Calculated properties

TlCaRhI6 (P312, No. 149) | GGA-PBEsol | hole conductivity effective mass (directional harmonic mean) 0.435 m_0 | shear modulus (VRH average) 5.05 GPa | Young's modulus (Voigt–Reuss–Hill average) 13.70 GPa | elastic modulus C11 26.52 GPa | elastic modulus C12 17.46 GPa
AgCr4NiTe8 (F-43m, No. 216) | GGA-PBEsol | elastic modulus C44 18.26 GPa | largest single-site spin moment (m_max) 2.893 μB | Poisson's ratio from the Hill-averaged bulk and shear moduli 0.367 | polycrystalline P-wave velocity 3.691 km/s | aggregate shear-wave velocity VS 1.689 km/s | θD from the mean sound velocity 196.0 K
TiMnSn2O8 (Immm) | rVV10+U (remark: doubtful: the gap is so narrow that the bands may be inverted) | conduction-band effective mass 0.36 m_0
LaAlF6 (Fm-3m, No. 225) | BLYP | atomic volume 18.6 Å3/atom
MoSi2-type Cr2Al, +1% [100] uniaxial strain | SCAN | electronic DOS in a window of about ±0.2 eV centered on the Fermi energy 0.729 states/eV per atom | ⟨vF⟩ 3.214 10⁵ m/s | E(ε) − E(0) 1.326 meV atom⁻¹ | stress along the uniaxial loading direction (positive for tension) 3.080 GPa
Heusler MnCo2Si (Fm-3m, No. 225), -0.5% (001) biaxial strain | r²SCAN | atomic volume 10.8 Å3/atom [measured: unstrained MnCo2Si (Fm-3m): volume = 11.09 Å³/atom (diffraction)]
InGaO2 (R-3m) | HSE12s | atomic volume 12.4 Å3/atom
CuGeSb (P213, No. 198) | mBEEF | formation enthalpy 0.16 eV atom⁻¹
hexagonal La2O3 (P-3m1) | r²SCAN | lattice constant a 3.931 angstrom | unit cell dimension c 6.120 angstrom | calculated density 6.606 g/cc | mean nearest-neighbour distance 2.435 angstrom | d_min(La–first shell) 2.363 angstrom | distance from lanthanum to the furthest atom in its first coordination sphere 2.724 angstrom [measured: a = 3.94, c = 6.13 Å (hexagonal), density = 6560 kg/m³, or 6.56 g/cm³]
La2TiTe (R-3m, No. 166) | GGA-PBEsol (remark: not the ground state) | lowest Γ-point phonon frequency excluding acoustic modes (imaginary reported as negative) 26.63 cm-1
HfTaNbRu3 (P4mm, No. 99) | GGA-PBEsol | lowest Γ-point phonon frequency excluding acoustic modes (imaginary reported as negative) 71.67 cm-1
AgBi3S6 (P-1) | MACE-MPA-0 (machine-learned potential) | bulk modulus K 39 GPa
ordered Hg0.25Zn0.75S0.25Te0.75 (R3m, No. 160) | Stillinger-Weber (force field) | lowest Γ-point phonon frequency excluding acoustic modes (imaginary reported as negative) 35.83 cm-1
Ta3N2 (R-3c, No. 167) | HSE | theoretical band gap Eg 0.00 eV
A15 Ta3Sn, -3.6% (001) biaxial strain | PET-OMat-S (machine-learned potential) | E(ε) − E(0) 45.66 meV atom⁻¹ | ⟨σ∥⟩ (tension positive) -12.47 GPa
CsNa2Bi (Pmmn), -1.5% uniaxial strain along [010] | TPSS (remark: doubtful: the gap is so narrow that the bands may be crossed or inverted) | theoretical band gap Eg 0.07 eV
Cd2Ge2P3Sb (C2) | GGA-PBEsol (remark: doubtful: the gap is so narrow that the bands may be inverted) | hole conductivity effective mass (directional harmonic mean) 0.076 m_0
HfZnCuAl (F-43m, No. 216) | HSE | shear modulus (VRH average) 41.79 GPa | Young's modulus (Voigt–Reuss–Hill average) 112.4 GPa | elastic modulus C11 157.8 GPa | elastic modulus C12 102.0 GPa | elastic modulus C44 54.77 GPa | Poisson's ratio from the Hill-averaged bulk and shear moduli 0.345
CoNiAl2 (Pmc21, No. 26) | PET-OMat-S (machine-learned potential) (remark: without LO-TO splitting) | highest-frequency Γ mode without LO–TO splitting 404 cm-1
Ag3PS4 (silver thiophosphate) (Pmn21, No. 31), (100) in-plane biaxial strain of +1%, no out-of-plane cell relaxation | GGA-PBEsol (remark: without LO-TO splitting) | highest-frequency Γ mode without LO–TO splitting 511 cm-1
HgInPSe (R3m, No. 160) | N12 | atomic volume 26.9 Å3/atom
ordered Cs0.5K0.5Ga0.5In0.5Cl3 (R3, No. 146) | PET-MAD-S 1.6 (machine-learned potential) | formation enthalpy -1.65 eV atom⁻¹
NiCuIn4 (P4/mmm, No. 123), lattice parameters set to NiAgIn4 values | r²SCAN | electronic DOS in a window of about ±0.2 eV centered on the Fermi energy 0.374 states/eV per atom | Drude plasma energy ħω_p averaged over directions 7.113 eV | Drude ħω_p (ab-plane component) 7.251 eV | intraband plasma frequency ωp (E ∥ c) 6.828 eV | direction-averaged resistivity scaling figure of merit (ρ0λ) 10.69 10⁻¹⁶ Ω m² | ρλ perpendicular to the c-axis 10.34 10⁻¹⁶ Ω m²
Cs2SeCl4Br2 (I4/mmm, No. 139) | HLE16 | mean electronic dielectric constant ε∞ 2.969 | n∞ (orientational average) 1.723 | refractive index difference ne − no 0.102
Rh2CuAl9 (P-3m1, No. 164) | GGA-PBEsol | lowest Γ-point phonon frequency excluding acoustic modes (imaginary reported as negative) 81.84 cm-1
GaAlBAs3 (C2221) | DD-RSH-CAM | theoretical band gap Eg 1.67 eV
Mg7Se2Te5 (R3m, No. 160), under +3.6% shear between [11-20] and [0001] | HSE | mean nearest-neighbour distance 2.695 angstrom | d_min(Mg–first shell) 2.576 angstrom | distance from magnesium to the furthest atom in its first coordination sphere 2.796 angstrom
ordered Ba0.5Ca0.5O2 (C2/m, No. 12) | r²SCAN (remark: doubtful: two programs disagree under PBEsol) | unit cell dimension c 5.639 angstrom
MnCo7 (Fm-3m, No. 225) | r2SCAN+rVV10 | formation enthalpy -0.03 eV atom⁻¹
chalcopyrite ZnSnN2 (I-42d) | HSE | lattice constant a 4.749 angstrom | unit cell dimension c 9.558 angstrom | calculated density 6.536 g/cc | mean nearest-neighbour distance 2.060 angstrom | d_min(Sn–first shell) 2.059 angstrom | distance from tin to the furthest atom in its first coordination sphere 2.059 angstrom
L12 trinickel aluminide, +2% [001] uniaxial strain | DFT-LDA | electronic DOS in a window of about ±0.2 eV centered on the Fermi energy 1.083 states/eV per atom | ⟨vF⟩ 2.187 10⁵ m/s | spin polarisation near the Fermi level -15.06 % | largest single-site spin moment (m_max) 0.115 μB | E(ε) − E(0) 1.964 meV atom⁻¹ | stress along the uniaxial loading direction (positive for tension) 3.018 GPa [measured: unstrained Ni3Al (cubic Cu3Au type (L1_2), Pm-3m): ordered moment = 0.075 μB (for Ni, magnetisation)]
NaPbTeF (P4/nmm), at 6 GPa | HSE12s | theoretical direct gap Eg,dir 2.042 eV